Formula; Space group; Functional; Result; experiment
orthorhombic NaNO3; Ama2; r2SCAN meta-GGA; volume 12.3 Å^3/atom; NaNO3 (R-3c): volume = 12.28 Å³/atom (diffraction)
LiPd2Te; Fm-3m; r2SCAN meta-GGA; formation energy per atom -0.51 eV per atom; -